Simulation summary

- cesium iron fluoride (Cs₄Fe₃F₁₃) (P2/m): r2SCAN+U net magnetic moment μ 0.00 μB per atom
- γ-AlNaO₂: DD-r2SCANH computed bandgap 7.91 eV
- Mn₅P₂Se₂ (P-3m1): r2SCAN+rVV10 heat of formation -0.70 eV atom⁻¹
- lead tin sulfide (PbSnS₂) (P2₁/m): r2SCAN+rVV10 net magnetic moment μ 0.00 μB per atom
- C₂O₂N₂S₂ (C2/c): r2SCAN+D4 computed bandgap 1.03 eV
- CuEuOSe (P4/nmm): DFT-r2SCAN (remark: the magnetic order is undecided) largest local moment 6.14 μ_B, μ_0M_s 1.02 T, absolute DOS spin polarization at E_F 70 %, energy by which FM order is favored over the best competing order 3 meV per magnetic atom
- ThBi₂O₄F₂ (I4/mmm): DFT-r2SCAN heat of formation -2.64 eV atom⁻¹
- iron indium oxide (FeInO₃) (R3m): r2SCAN+U+rVV10 largest local moment 3.82 μ_B, μ_0M_s 0.00 T, energy by which FM order is favored over the best competing order -203 meV per magnetic atom
- sodium scandium cobalt hydride (NaScCoH₅) (P4/nmm): DFT-HSE06 computed bandgap 1.26 eV
- KPt2AlO6 (P-31m): r2SCAN+rVV10 atomic volume 15.0 Å³/atom
- zirconium cobalt hydride (ZrCoH₃) (Cmcm): DFT-r2SCAN net magnetic moment μ 0.00 μB per atom
- MoLiNF₅ (P-1): DFT-r2SCAN crystal density 3.04 g cm⁻³, decomposition energy ΔE_d (compound minus competing phases) 9 meV/atom, E_coh per atom 4.53 eV atom⁻¹
- ordered CsRb₀.₅K₁.₅Sb (P-4m2): DFT-r2SCAN net magnetic moment μ 0.00 μB per atom
- yttrium manganese telluride (Y₂MnTe₄) (Fd-3m): DFT-PBE largest local moment 4.24 μ_B, μ_0M_s 0.00 T, energy by which FM order is favored over the best competing order -10 meV per magnetic atom
- niobium boride (NbB₃) (R-3m): DFT-r2SCAN heat of formation -0.43 eV atom⁻¹
- BaCd₂Zn₂ intermetallic (I4/mmm): DFT-r2SCAN crystal density 6.56 g cm⁻³, decomposition energy ΔE_d (compound minus competing phases) 49 meV/atom, E_coh per atom 1.67 eV atom⁻¹, total DOS at the Fermi energy 0.68 per eV per atom
- lithium cobalt iodide (Li₂Co₃I₈) (R-3m): r2SCAN+U crystal density 4.80 g cm⁻³, decomposition energy ΔE_d (compound minus competing phases) 54 meV/atom
- cesium thallium chloride (Cs₃Tl₂Cl₅) (I4/m): r2SCAN+rVV10 heat of formation -1.87 eV atom⁻¹
- Al₃La₂SiH₂ (Imm2): DFT-r2SCAN atomic volume 18.0 Å³/atom
- silver chromium oxide (Ag₂CrO₄) (Fddd): DFT-PBE computed bandgap 0.83 eV [lab value: Ag2CrO4 (Pnma): band gap = 1.75 eV (powder)]
- rubidium chromium oxide (Rb₃Cr₄O₁₂) (R3): r2SCAN+U largest local moment 2.43 μ_B, μ_0M_s 0.00 T, energy by which FM order is favored over the best competing order -1 meV per magnetic atom
- lanthanum bromide (LaBr) (Pm-3m): DFT-PBE net magnetic moment μ 0.00 μB per atom
- Li₄GeO₄ (Cmcm): DFT-r2SCAN net magnetic moment μ 0.00 μB per atom
- CsFeI4 (I41/a): r2SCAN+U+rVV10 atomic volume 46.9 Å³/atom [lab value: CsFeI4 (P21/c): volume = 43.56 Å³/atom (diffraction)]
- thallium gold telluride (TlAuTe₂) (P2/m): DFT-r2SCAN crystal density 8.10 g cm⁻³, decomposition energy ΔE_d (compound minus competing phases) 44 meV/atom, E_coh per atom 2.68 eV atom⁻¹, total DOS at the Fermi energy 0.19 per eV per atom
- scandium niobium oxide (ScNbO₄) (I4₁/a): DFT-r2SCAN heat of formation -3.33 eV atom⁻¹
- uranium tungsten cobalt boride (U₃W₂Co₉B₄) (P6/mmm): DFT-r2SCAN crystal density 12.64 g cm⁻³, E_coh per atom 5.74 eV atom⁻¹, total DOS at the Fermi energy 0.754 per eV per atom
- Ba2CaMoO6 (Fm-3m): DFT-r2SCAN heat of formation -2.95 eV atom⁻¹
- sodium copper sulfide (NaCuS) (P4/nmm): optB88-vdW atomic volume 16.9 Å³/atom
- cadmium manganese iodide (CdMnI₄) (C2/m): r2SCAN+rVV10 crystal density 5.38 g cm⁻³, decomposition energy ΔE_d (compound minus competing phases) 4 meV/atom, E_coh per atom 2.52 eV atom⁻¹
- yttrium rhodium silicide (Y₄Rh₄Si₇) (Cm): DFT-r2SCAN net magnetic moment μ 0.00 μB per atom
- chalcopyrite FeCuS₂: r2SCANh largest local moment 3.59 μ_B, μ_0M_s 0.00 T [lab value: ordered moment = 3.9 μB (chalcopyrite, for Fe)]